First-principles data

- MoHf5Si4 (P4/m, No. 83), neutral Mo_i center, supercell of 30 atoms: r2SCAN N(E) within ~0.4 eV of E_F 0.424 states/eV per atom
- GaZn2Ca3 (P4/mmm, No. 123): PET-OMat-S (machine-learned potential) bulk elastic modulus 33 GPa
- NiZnLaGe2 (1 0 0) (I-4m2, No. 119), 4.1 Å thick layer: LDA (remark: doubtful) work function 4.00 eV
- HfIrNi2Ge2 (P4mm): r2SCAN+rVV10 atomic volume 14.1 Å³/atom
- RuLiO3 (P2_1/m, No. 11): PBEsol ΔH_f -1.29 eV/atom
- Ag4Ti (C2/m, No. 12), Sc_Ti center, 1 of 6 replaced: r2SCAN N(E) within ~0.4 eV of E_F 0.567 states/eV per atom
- Ti3VGe4Si4 (C2), neutral H interstitial, 36-atom cell: HSE12 N(E) within ~0.4 eV of E_F 0.214 states/eV per atom
- Hg6SeTe5 (Pm, No. 6), neutral H_i center, 24-atom simulation cell, with respect to the elemental phases: r2SCAN (remark: doubtful) energy of formation 0.96 eV
- mercury polonide (P3_121, No. 152), Al_Hg center, 1 of 12 replaced: HSE06 calculated energy separation between the highest filled and lowest empty states 0.000 eV
- 1T-zirconium ditelluride (P-3m1, No. 164), Re_Zr center, 1 of 9 replaced: LDA (remark: doubtful: it includes the strain energy of another functional's geometry) energy of substitution 4.22 eV
- CoO8Cl2 (R-3, No. 148): rVV10 ΔH_f -0.06 eV/atom
- InPt2SrSb (0 1 0) (P2_1/m, No. 11), 9.0 Å thick layer: r2SCAN N(E) within ~0.2 eV of E_F 0.467 states/eV per atom
- 3R-CuScO2, Cr_Sc center, 1 of 7 replaced: HSE06 calculated largest E_g near the Fermi energy 3.571 eV, calculated energy separation between the highest filled and lowest empty states 3.571 eV, total spin magnetic moment of the cell 3 Bohr magnetons, largest atomic spin magnetic moment 2.652 Bohr magnetons [experiment: undoped CuScO2 (3-layer polytype, R-3m): optical gap 3.88 eV (powder, UV-vis absorption spectra)]
- Au8In (I4/mmm): PBEsol calculated VBM–CBM gap 0.00 eV
- NiTi2O5 (Cmcm), (001) surface, 14.8 Å film: HISS net spin moment 0.25 μ_B/atom
- In2Nb3Hf (P1, No. 1): r2SCAN atomic volume 19.7 Å³/atom